PBE run on trigonal Se finished: volume = 29.6 Å^3/atom [experiment: volume = 27.26 Å³/atom (diffraction)]
r²SCAN run on LaPd2AsP in I4mm finished: volume = 18.6 Å^3/atom
PET-OMAD-S (machine-learned potential) run on TiRu2Al in P4/mmm finished: volume = 13.6 Å^3/atom
MACE-MPA-0 (machine-learned potential) run on rhombohedral Al5As3Sb2 in R3m finished: volume = 25.7 Å^3/atom
PBEsol run on trigonal MgCdSe2 in P3m1 finished: volume = 27.2 Å^3/atom
PBE run on orthorhombic MgCdAl2In2S8 in Imm2 finished: volume = 21.5 Å^3/atom
r²SCAN run on 3C-SiC in F-43m finished: volume = 10.4 Å^3/atom [experiment: volume = 10.35 Å³/atom (diffraction)]
PBEsol run on orthorhombic HfNb2VO8 in Pmmm finished: volume = 11.5 Å^3/atom
PBE run on monoclinic HfSc3Ga2Al2 in C2/m finished: volume = 19.0 Å^3/atom
PBEsol run on CuAu-ordered InGaSb2 in P-4m2 finished: volume = 31.6 Å^3/atom
PBE run on rock-salt ScN in Fm-3m finished: volume = 11.4 Å^3/atom [experiment: volume = 10.94 Å³/atom (diffraction)]
LDA run on rhombohedral GeCr2SiTe6 in R3 finished: volume = 25.5 Å^3/atom
RPBE+D3 run on cubic BaSnO3 in Pm-3m finished: volume = 14.8 Å^3/atom [experiment: volume = 13.87 Å³/atom (diffraction)]
PBEsol run on orthorhombic CoCuSi2 in Pmc2_1 finished: volume = 12.3 Å^3/atom
r²SCAN run on antifluorite Li2S finished: volume = 15.3 Å^3/atom [experiment: volume = 15.62 Å³/atom (diffraction)]
PET-MAD-S 1.6 (machine-learned potential) run on tetragonal NaAlSi in P4/nmm finished: volume = 20.6 Å^3/atom [experiment: volume = 21.03 Å³/atom (diffraction)]